UHg2 (P6/mmm): theory against experiment

Volume. Calculations give 24.6 Å³/atom with BEEF-vdW, 23.2 Å³/atom with DFT-r2SCAN, 21.17 Å³/atom with DFT (LDA), 23.13 Å³/atom with MACE-MPA-0 (machine-learned potential), 21.87 Å³/atom with DFT-PBEsol, 23.53 Å³/atom with SevenNet-l3i5 (machine-learned potential), 23.08 Å³/atom with HISS, 23.1 Å³/atom with DFT-HSE06 and 23.41 Å³/atom with PET-OMat-S (machine-learned potential). In the lab it is 23.00 Å³/atom (diffraction).

Formation energy. Calculations give 0.115 eV/atom with PET-OMat-S (machine-learned potential), 0.1 eV/atom with DFT (LDA), 0.13 eV/atom with MACE-MPA-0 (machine-learned potential), -0.124 eV/atom with DFT-r2SCAN, -0.278 eV/atom with DFT-HSE06 and 0.085 eV/atom with DFT-PBEsol. Measurements give -3.9 kcal/mol, or -0.0564 eV/atom (formation enthalpy).